LDA predicts that Ni2 Ti1 Zr1 [Fm-3m, #225] has a volume of 14.1 Å³ per atom.
In the lab, Mg (P63/mmc) shows a volume of 23.24 Å³/atom (diffraction). MEAM (force field) gives hcp magnesium metal [P6_3/mmc, #194] a volume of 23.2 Å³ per atom.